Simulation summary

Tl2CdTiS4 (I-42m)
functional: GLLB-SC
calculated min. direct gap: 3.019 eV

Sn5SiGe6 (P3m1, no. 156), -1% biaxial strain parallel to (0001)
functional: HSE06 hybrid DFT
calculated band gap: 0.00 eV

NbZn2Tl (P4/mmm, no. 123)
functional: r2SCAN meta-GGA
volume per atom: 17.1 Å3/atom

VSnS3Se (Ima2, no. 46), +2% biaxial strain parallel to (001)
functional: PET-OMat-S (machine-learned potential)
volume per atom: 23.8 Å3/atom

ordered Nb3In0.25Al0.75 (Pmmm, no. 47)
functional: r2SCAN meta-GGA
electronic density of states near the Fermi level (within about 0.4 eV): 1.128 states/eV per atom

CSe2 (Cmce)
functional: r²SCAN+rVV10
calculated band gap: 2.02 eV

ordered Cs2Na0.5Li0.5BP2 (Cm, no. 8)
functional: evGW0@r²SCAN
calculated band gap: 3.25 eV

Cr3Se4 (R-3)
functional: DFT (PBEsol)
volume per atom: 17.7 Å3/atom

Rh8Cu (I4/mmm, no. 139)
functional: PET-MAD-S 1.6 (machine-learned potential)
volume per atom: 13.6 Å3/atom

ordered Ge0.8Sn0.2S0.6Se0.4 (I4/mmm, no. 139), at a pressure of 1 GPa
functional: r2SCAN meta-GGA
a: 3.927 angstrom
c lattice constant: 28.05 angstrom
crystallographic density Dx: 5.093 g/cc
avg. NN distance rNN: 2.610 angstrom
average Ge-site bond length (6 nearest neighbors): 2.773 angstrom

C10H18Br2N4S2Sn (P-1, no. 2), uniaxially strained by +2.4% along [010]
functional: rVV10
remark: doubtful: the cells may differ in a second way, such as a distortion that only some of them made, so their differences needn't come from the stated change
calculated min. direct gap: 3.189 eV

GeBiS (C2/m, no. 12), at the lattice parameters of GeSbS
functional: r2SCAN meta-GGA
electronic density of states near the Fermi level (within about 0.2 eV): 0.142 states/eV per atom

ScRh (P4/mmm, no. 123)
functional: PBEsol+DMFT
maximum long-time d-shell magnetic moment in the paramagnetic phase: 0.044 μB
instantaneous d-shell moment (maximum over sites): 1.175 μB
mass enhancement m*/m: 1.057

Cu3SbTe4 (P-43m, no. 215)
functional: DFT (PBEsol)
reflectance at 589 nm: 41.17 %
index of refraction at 589 nm: 2.868
extinction coefficient at 589 nm: 2.131
index of refraction at 193 nm: 1.480
extinction coefficient at 193 nm: 1.857

CsICl6 (R-3, no. 148), -4.5% biaxial strain parallel to (0001)
functional: DFT (PBEsol)
remark: doubtful: two programs disagree under PBEsol
directional harmonic mean hole mass ⟨1/mh*⟩⁻¹: 1.972 m_e
E(ε) − E(0): 13.58 meV/atom

B1 CdO, +2% biaxial strain in (001), no Poisson relaxation
functional: DFT (PBEsol)
electronic density of states near the Fermi level (within about 0.2 eV): 0.228 states/eV per atom
average electron speed at the Fermi level: 2.226 10⁵ m/s
E(ε) − E(0): 9.618 meV/atom
average in-plane stress (σxx + σyy)/2 (tensile > 0): 5.612 GPa

Rb2K2CdP2 (R-3m, no. 166)
functional: PBEsol+D3
calculated min. direct gap: 1.037 eV

Mo4GaTe4Se4 (F-43m, no. 216)
functional: TM
electronic density of states near the Fermi level (within about 0.4 eV): 0.573 states/eV per atom

α-SnSe (Pnma)
functional: r²SCAN+rVV10
volume per atom: 27.4 Å3/atom
expt.: SnSe (Fm-3m): volume 27.27 Å³/atom (diffraction)

NbW8 (I4/mmm, no. 139), -3% biaxial strain parallel to (001)
functional: r2SCAN meta-GGA
volume per atom: 15.6 Å3/atom

YMn2Ga2 (P4/nmm, no. 129)
functional: DFT (PBEsol)
remark: doubtful
electronic density of states near the Fermi level (within about 0.2 eV): 0.779 states/eV per atom

ordered Mg0.5Cd0.25Hg0.25Se0.25Te0.75 (Pm, no. 6)
functional: DFT (PBEsol)
volume per atom: 32.1 Å3/atom

MgTiCl6 (P-3)
functional: PET-OMAD-S (machine-learned potential)
E_f: -1.69 eV/atom

ordered InP0.4As0.6 (I-4m2, no. 119), +0.8% biaxial strain parallel to (110)
functional: r2SCAN meta-GGA
volume per atom: 27.6 Å3/atom

Ti4AuAsO2 (P-6m2)
functional: r2SCAN meta-GGA
calculated band gap: 0.00 eV

TaNi2B4 (Immm), at 1.5 GPa
functional: HSE06 hybrid DFT
electronic density of states near the Fermi level (within about 0.2 eV): 0.251 states/eV per atom

ordered Zr0.75Hf0.25O2 (Pmm2, no. 25), strained +3% in shear between [100] and [010]
functional: DFT (PBEsol)
E(ε) − E(0): 5.389 meV/atom
shear stress τ: 5.215 GPa

Cu3Ag (I4/mmm, no. 139)
functional: r²SCAN+SOC
volume per atom: 12.9 Å3/atom

baddeleyite-type TaNO, at a pressure of 10 GPa
functional: DD-PBE0
calculated band gap: 2.92 eV
expt.: TaNO (P21/c) at ambient pressure: band gap 2.37 eV (powder, optical)

post-perovskite CaPtO3
functional: r2SCAN meta-GGA
crystallographic density Dx: 8.168 g/cc
avg. NN distance rNN: 2.087 angstrom
a: 3.151 angstrom
b-axis lattice constant: 9.910 angstrom
c lattice constant: 7.374 angstrom
average Ca-site bond length (8 nearest neighbors): 2.439 angstrom
expt.: a = 3.126, b = 9.92, c = 7.351 Å (diffraction, on the paper's own axes)

Pd6Cu2B (Fm-3m)
functional: MACE-MPA-0 (machine-learned potential)
incompressibility: 142 GPa

ZnMn2CrO6 (R3, no. 146), +1.5% biaxial strain parallel to (0001)
functional: SOGGA11
remark: doubtful: the average over energy may be far from the value at the Fermi level itself, and can even change the other way
electronic density of states near the Fermi level (within about 0.2 eV): 0.283 states/eV per atom
spin polarisation near the Fermi level: 88.05 %